Computed values

dolomite (CaMg(CO3)2) by r²SCAN -> modulus of elasticity in shear 48 GPa, Young's modulus 123 GPa [experimental value: shear modulus = 45.7 GPa (295 K, Voigt-Reuss-Hill average of measured elastic constants), Young's modulus = 116.6 GPa (dolomite)]
monoclinic Zn2CoTa2O8 [C2/c] by r²SCAN -> E_f -2.36 eV atom⁻¹
monoclinic Co3PtO6 [P2/m] by r²SCAN -> E_f -1.04 eV atom⁻¹
cubic TiW [Fd-3m] by r²SCAN -> max. atomic moment 0.66 μB, magnetic polarization J 0.30 T, absolute DOS spin polarization at E_F 23 %, min(E_non-FM) − E_FM 7 meV per magnetic atom
CaZrN2 [R-3m] by r²SCANh -> ion-clamped dielectric constant 7.78, min ω_opt(Γ) 134 1/cm, highest optical phonon frequency for q → 0 including the nonanalytic term 634 1/cm
monoclinic V3O7 [C2/c], gap: own, wavelength: 589, thickness: 200 by r²SCAN+U with independent particles and r²SCAN+U's gap -> difference in optical absorption threshold between polarizations 1.04 eV, α(589 nm) 0.61 per μm, photovoltaic efficiency limit for an absorber thickness of 200 nm 7.9 %, IPA optical dielectric constant 6.09
monoclinic Fe2Co2Al7 [C2/m] by r²SCAN -> density ρ 4.77 g cm⁻³, formation energy ΔE_cp relative to the most competing phases 53 meV per atom, cohesive energy E_c 4.29 eV atom⁻¹, DOS(E_F) 0.20 per eV per atom
orthorhombic InAl2N3 [Cmc21] by r²SCANh -> computed energy band gap 2.69 eV
rhombohedral Tl3AsS3 [R3m] by r²SCAN+rVV10 -> density ρ 7.05 g cm⁻³, formation energy ΔE_cp relative to the most competing phases -26 meV per atom, cohesive energy E_c 3.16 eV atom⁻¹ [experimental value: density = 7.1 g/cm³ (ellisite, synthetic)]
trigonal BiSnSbO6 [P312] by r²SCAN -> κ_ph,a (300 K, r2SCAN BTE) 6.51 W/m·K, lattice thermal cond. κ_latt ∥ b (T = 300 K, r2SCAN, Boltzmann eq.) 6.51 W/m·K, κ_L along c at 300 K (r2SCAN-BTE) 5.03 W/m·K, phonon mean free path at 50% cumulative lattice thermal conductivity at 300 K (BTE, r2SCAN) 23.0 nm, r2SCAN-BTE orientationally averaged lattice thermal conductivity at 300 K in the isotopically pure limit 6.05 W/m·K, 4ph scattering rate Γ_4ph normalised by the total rate for heat-carrying modes at 300 K (BTE with r2SCAN force constants) 8.9 %
NbWB2 [Amm2] by r²SCAN -> magnetic moment 0.00 μB/atom
cubic VMo3 [Fm-3m] by G₀W₀@r²SCAN -> G0W0 electron lifetime at 2 eV 12.4 fs, G₀W₀ IMFP for 2 eV electrons 5.3 nm, G₀W₀ IMFP for 5 eV electrons 1.4 nm, G0W0 quasiparticle lifetime of holes 2 eV below the Fermi level 8.6 fs, hole λ_inel (2 eV, G₀W₀) 3.3 nm
Pu3Al [Pm-3m] by r²SCAN -> bulk modulus 60 GPa
rhombohedral Cu4Zn3Ga2 [R-3m] by phonons alone in r²SCAN, at 300 K -> r2SCAN electron mean free path at 300 K 13.8 nm
monoclinic Er3ScS6 [P21/m] by r²SCAN+rVV10 (remark: 4f moments left out) -> magnetic moment 0.00 μB/atom
(010)-oriented monoclinic TlNbO4 surface [P2/c] by r²SCAN -> VBM depth below vacuum 7.17 eV
Bi2GeO5 [Cmc21] by DD-r²SCANH with spin-orbit coupling -> computed energy band gap 4.19 eV [experimental value: Bi2GeO5 (orthorhombic, Cmc21): optical gap = 3.35 eV (powder, nanostructure, from absorption edge near 370 nm, nanosheet microflowers, UV-vis diffuse reflectance)]
double perovskite Ba2NiWO6 by HSE06, of the electrons alone, at long wavelengths -> n 2.123, birefringence δ 0.000
monoclinic GaV3O9 [C2/m] by r²SCAN+U -> ion-clamped dielectric constant 5.34, min ω_opt(Γ) 68 1/cm, highest optical phonon frequency for q → 0 including the nonanalytic term 1073 1/cm, lowest polar phonon frequency 68 1/cm, static birefringence 2.13
cubic CoSnGe [F-43m] by r²SCAN, for the best-conducting or the mean polarisation (remark: above a zero of ε1 at 1.40 eV that is too damped to count) -> lowest plasmon energy (best-conducting or mean polarization) 16.97 eV
tetragonal GdAgSb2 [P4/nmm] by r²SCAN (remark: the magnetic order is undecided) -> magnetic moment 0.00 μB/atom
Sc5Se4S [I4/m], (001) surface by r²SCAN -> surface energy per unit area 0.52 J/m2
stannite Cu2HgSnTe4 by r²SCAN (remark: only rough, in a semimetal) -> plasma frequency anisotropy ω_p,mid/ω_p,max along the principal axes 1
orthorhombic Hf2TiO6 [Pbcn] by HSE -> computed energy band gap 5.12 eV